Simulation summary

1. La2Pd3RuGe4 in P-4m2, neutral La vacancy, 30-atom cell, from the pure elements: DFT-r2SCAN formation energy 4.42 eV
2. Pb₅SnS₄Se₂ in P3̄m1: DFT-r2SCAN volume 27.2 Å³ per atom
3. NbW₄(1 1 0) surface in C2/m, 12.7-Å-thick slab: DFT-HSE06 calculated band gap 0.00 eV
4. V4Fe5Al in P4/mmm: DFT-PBEsol formation energy -0.27 eV per atom
5. FePtPdNi(1 0 0) surface in I4̄m2, 7.6-Å-thick slab: EAM (force field) surface energy 2.11 J/m²
6. In₂Ga₄Te₅Se in Cm, isolated sheet, 1L: r2SCAN+D3(BJ) cleavage energy 0.25 J/m²
7. D022 TiAl₃, W replacing Ti, 1/9 substitution: DFT-r2SCAN substitution energy 0.73 eV
8. Gd₂CuO₄ in I4/mmm: DFT-PBEsol lattice constant a 3.853 Å, lattice constant c 11.79 Å, density 8.390 g/cm³, mean distance to the nearest neighbour 2.116 Å, shortest distance between two atoms 1.927 Å [experiment: a = 3.89, c = 11.85 Å (tetragonal)]
9. AgCu₄Al₃(112̄0) surface in P3m1, 5.5-Å-thick slab: BEEF-vdW (remark: doubtful: the k-mesh, or the interpolation on it, may be too coarse) density of states within about 0.2 eV of the Fermi level 0.372 states/eV per atom
10. In₂S₃(101̄0) surface in R3̄c, 3.8-Å-thick slab: sX-LDA (remark: doubtful: it includes the strain energy of another functional's geometry) surface energy 0.32 J/m²
11. Si2S3O in C2: MACE-MPA-0 (machine-learned potential) volume 21.6 Å³ per atom
12. La₃PS₂ in C2/m: DFT-r2SCAN volume 26.3 Å³ per atom
13. Ca₅Ga₃ in Fmmm, Na replacing Ca (4-fold site), 1/20 substitution: HSE12s density of states within about 0.4 eV of the Fermi level 0.589 states/eV per atom
14. RuNi₂Cu(112̄0) surface in R3m, 7.7-Å-thick slab: r2SCAN+rVV10 density of states within about 0.2 eV of the Fermi level 0.899 states/eV per atom, spin polarisation near the Fermi level -28.13 %, largest spin moment on one atom 1.515 μB
15. LuYO4, (010) film, about 7 Å thick (on the ordered crystal's own axes), with Dy for the outermost Lu: DFT-PBEsol mean distance to the nearest neighbour 1.930 Å, height between the outermost atoms 5.623 Å, distance from a replaced site to the nearest atom of the rest of the film 2.159 Å
16. Sc₄Ru₇Ge₆ in Im3̄m, Ir replacing Ru (6-fold site), 1/14 substitution: DFT-HSE06 substitution energy -0.87 eV
17. γ′-Ni₃Al in Pm3̄m: vdW-DF2 density of states within about 0.2 eV of the Fermi level 0.906 states/eV per atom, mean Fermi velocity 2.431 10⁵ m/s, spin polarisation near the Fermi level -35.14 %, largest spin moment on one atom 0.232 μB [experiment: ordered moment 0.075 μB (cubic Cu3Au type (L1_2), for Ni, magnetisation)]
18. RbLiRuF₆(112̄0) surface in P312, 10.6-Å-thick slab: HSEsol (remark: doubtful) largest spin moment on one atom 3.056 μB
19. Cs₂TcBr₆(1 1 0) surface in Fm3̄m, 11.1-Å-thick slab: r2SCAN+SOC (remark: doubtful: the average over energy may be far from the value at the Fermi level itself, and can even change the other way) density of states within about 0.2 eV of the Fermi level 1.391 states/eV per atom
20. NiAu₂Sb₆ in P3̄1m: DFT-r2SCAN formation energy -0.03 eV per atom
21. Sc₆Au₅Ga(0 1 0) surface in Cmmm, 7.1-Å-thick slab: optB88-vdW calculated band gap 0.00 eV
22. Sc₂Nb₂BiAs in Cmcm: DFT-PBEsol formation energy -0.60 eV per atom
23. SrNi₂Ge(112̄0) surface in R3̄m, 4.1-Å-thick slab: DFT-r2SCAN mean distance to the nearest neighbour 2.454 Å, distance between the film's outermost nuclei 2.121 Å, shortest distance between two atoms 2.289 Å
24. Y₂Sb(1 0 0) surface in P4/nmm, 8.8-Å-thick slab: HISS+SOC density of states within about 0.2 eV of the Fermi level 0.893 states/eV per atom
25. Mn2N in P-31m, C substituting for N (site 1 of 2), 1 in 9: DFT-r2SCAN lattice constant a 4.873 Å, lattice constant c 4.376 Å, mean distance from the doped site to its 6 nearest neighbours 1.973 Å, change in volume per atom 0.531 %
26. La2Au4AgGe3 in P-4m2, neutral Ge-on-Au antisite (site 2 of 3), 30-atom cell, from the pure elements: DFT-PBEsol formation energy 0.59 eV
27. RuRh₂ in P3̄m1: MS2 density of states within about 0.4 eV of the Fermi level 1.070 states/eV per atom
28. CaY₃(101̄0) surface in P6₃/mmc, 12.6-Å-thick slab: DFT-PBEsol surface energy 0.80 J/m²
29. Sr3Ti2RhO9 in P-3m1, Bi substituting for Ti, 1 in 6: HISS net spin moment of the cell 2 μB, largest spin moment on one atom 0.422 μB
30. MgSn₂O₅ in Cmc2₁, Cl replacing O (site 5 of 5), 10% Cl doping: TASK calculated widest gap near the Fermi level 1.930 eV, calculated gap between filled and empty levels 0.000 eV
31. Hf₂Au₃(1 1 0) surface in P4/nmm, 9.9-Å-thick slab: DFT (LDA) density of states within about 0.2 eV of the Fermi level 0.523 states/eV per atom
32. ordered Sn₀.₄₃₇₅Ge₀.₁₂₅Si₀.₄₃₇₅ in P2: DFT (LDA) density of states within about 0.4 eV of the Fermi level 0.047 states/eV per atom